With optB88-vdW//rev-vdW-DF2, we obtain for beta-Nb3Br8 (remark: not checked against measurements; open d shells are described poorly without a U) a formation energy from the elements (from solid Nb and Br₂ gas) of -1.3 eV/atom. With r²SCAN+rVV10//rev-vdW-DF2, we obtain for quartz (SiO2) (P3221, trigonal) (remark: not checked against measurements) a formation energy from the elements of -3.1 eV/atom. Experiment gives SiO2 (P3221) a formation enthalpy of -910.94 kJ/mol (alpha quartz). Calculations on PdP3 (Im-3, cubic) with rev-vdW-DF2 (remark: not checked against measurements; counts from a falsely ferromagnetic state of an element) yield a formation energy from the elements (from solid Pd and black phosphorus) of -0.3 eV/atom. With rev-vdW-DF2, we obtain for FeB-type TiB (remark: not checked against measurements) a formation energy from the elements of -0.9 eV/atom. When TiB (Pnma) is measured, the formation enthalpy is -158.8 kJ/mol (literature value). With r²SCAN+rVV10//rev-vdW-DF2 in VASP, we obtain for orthorhombic IrSi a formation energy from the elements of -0.7 eV/atom. Experimentally, IrSi (Pnma) has a formation enthalpy of -127.6 kJ/mol (powder, high-temperature mixing calorimetry). With RPBE on r²SCAN geometries, we obtain for RuTi (Pm-3m, cubic) a formation energy from the elements of -0.7 eV/atom. Experimentally, RuTi (Pm-3m) has a formation enthalpy of -154 kJ/mol (calorimetry). With RPBE//rev-vdW-DF2, we obtain for HfF4 (C2/c, monoclinic) (remark: not checked against measurements; has imaginary modes) a formation energy from the elements of -3.6 eV/atom. When it is measured, the formation enthalpy is -1931.8 kJ/mol, or -4.0044 eV/atom (298 K). With RPBE on r²SCAN geometries, we obtain for Ti3SiC2 (P63/mmc) a formation energy from the elements (against diamond) of -0.9 eV/atom. Calculations on triclinic WO3 (P-1, triclinic) with rev-vdW-DF2 (remark: not checked against measurements; has imaginary modes) yield a formation energy from the elements of -2.3 eV/atom. In the lab, it shows a formation enthalpy of -843 kJ/mol (triclinic). With RPBE//rev-vdW-DF2, we obtain for Zr5Si4 (P41212) a formation energy from the elements of -0.9 eV/atom. When Zr5Si4 (P41212) is measured, the formation enthalpy is -195.3 kcal/mol (298 K). Calculations on IrAl (Pm-3m) with r²SCAN+rVV10 on rescaled r²SCAN geometries yield a formation energy from the elements of -1.1 eV/atom. In experiments on it, the formation enthalpy is -185 kJ/mol (give or take 0.018, by direct synthesis calorimetry). Calculations on epsilon-TiH2 (I4/mmm) with optB88-vdW//rev-vdW-DF2 (remark: not checked against measurements) yield a formation energy from the elements of -0.5 eV/atom. In experiments on it, the formation enthalpy is -144 kJ/mol (the most negative of five values that differ by 15%). Calculations on TiN (Fm-3m, cubic) with RPBE on r²SCAN geometries yield a formation energy from the elements of -1.5 eV/atom. In the lab, TiN (Fm-3m) shows a formation enthalpy of -338 kJ/mol (cubic, 298 K). Calculations on γ-VH2 (Fm-3m, cubic) with RPBE//rev-vdW-DF2 (remark: not checked against measurements) yield a formation energy from the elements of -0.1 eV/atom. Calculations on cuprite Cu2O with optB88-vdW//rev-vdW-DF2 (remark: not checked against measurements) yield a formation energy from the elements of -0.5 eV/atom. As measured, Cu2O (Pn-3m) has a formation enthalpy of -168.6 kJ/mol (cubic). With RPBE//rev-vdW-DF2, we obtain for Ni3P (I-4, tetragonal) (remark: not checked against measurements) a formation energy from the elements (from solid Ni and black phosphorus) of -0.4 eV/atom. Calculations on A15 Nb3Al (Pm-3n) with r²SCAN+rVV10//rev-vdW-DF2 yield a formation energy from the elements of -0.2 eV/atom. Experimentally, it has a formation enthalpy of -77 kJ/mol (powder, 298 K, Knudsen effusion vapour pressure). Calculations on NbP (I41md, tetragonal) with rev-vdW-DF2 (remark: not checked against measurements) yield a formation energy from the elements (from solid Nb and black phosphorus) of -1.0 eV/atom. Calculations on TiBr2 (P-3m1) with r²SCAN+rVV10//rev-vdW-DF2 (remark: not checked against measurements; has imaginary modes; open d shells are described poorly without a U) yield a formation energy from the elements (from solid Ti and Br₂ gas) of -1.5 eV/atom. With rev-vdW-DF2, we obtain for Cu4O3 (Fddd) (remark: not checked against measurements; open d shells are described poorly without a U) a formation energy from the elements of -0.6 eV/atom. With optB88-vdW//rev-vdW-DF2, we obtain for TaP (I41md, tetragonal) (remark: not checked against measurements) a formation energy from the elements (from solid Ta and black phosphorus) of -0.9 eV/atom. Calculations on tetragonal WSi2 (I4/mmm, tetragonal) with r²SCAN+rVV10//rev-vdW-DF2 yield a formation energy from the elements of -0.3 eV/atom. Experimentally, it has a formation enthalpy of -22.168 kcal/mol, or -0.32043 eV/atom (298 K). With optB88-vdW//rev-vdW-DF2, we obtain for HgI2-type ZnCl2 (remark: not checked against measurements; has imaginary modes) a formation energy from the elements of -1.3 eV/atom. When ZnCl2 (phase not stated) is measured, the formation enthalpy is -415 kJ/mol (298 K). With optB88-vdW//rev-vdW-DF2, we obtain for CuI (P63mc, hexagonal) (remark: not checked against measurements) a formation energy from the elements (from solid Cu and I₂ gas) of -0.4 eV/atom. Calculations on RhZn13 (C2/m, monoclinic) with optB88-vdW//rev-vdW-DF2 (remark: not checked against measurements) yield a formation energy from the elements of -0.1 eV/atom. Calculations on MoBr4 (C2/m, monoclinic) with optB88-vdW//rev-vdW-DF2 (remark: not checked against measurements; open d shells are described poorly without a U) yield a formation energy from the elements (from solid Mo and Br₂ gas) of -0.9 eV/atom. Calculations on MoCl3 (C2/c) with optB88-vdW//rev-vdW-DF2 (remark: not checked against measurements; open d shells are described poorly without a U) yield a formation energy from the elements of -1.1 eV/atom. Measurements on MoCl3 (monoclinic) find a formation enthalpy of -393 kJ/mol (298 K). With rev-vdW-DF2, we obtain for VBr2 (C2/m, monoclinic) (remark: not checked against measurements; open d shells are described poorly without a U) a formation energy from the elements (from solid V and Br₂ gas) of -1.1 eV/atom. Calculations on Nb3P (P42/n) with r²SCAN+rVV10//rev-vdW-DF2 (remark: not checked against measurements) yield a formation energy from the elements (from solid Nb and black phosphorus) of -0.7 eV/atom. With optB88-vdW//rev-vdW-DF2, we obtain for V6Si5 (Ibam, orthorhombic) a formation energy from the elements of -0.4 eV/atom. In experiments on it, the formation enthalpy is -557 kJ/mol (give or take 0.021). With rev-vdW-DF2, we obtain for RhBr3 (C2/m, monoclinic) (remark: not checked against measurements; has imaginary modes) a formation energy from the elements (from solid Rh and Br₂ gas) of -0.7 eV/atom. With optB88-vdW//rev-vdW-DF2, we obtain for W3O8 (Pbam, orthorhombic) (remark: not checked against measurements) a formation energy from the elements of -2.3 eV/atom. Experimentally, W3O8 (phase not stated) has a formation enthalpy of -2270 kJ/mol.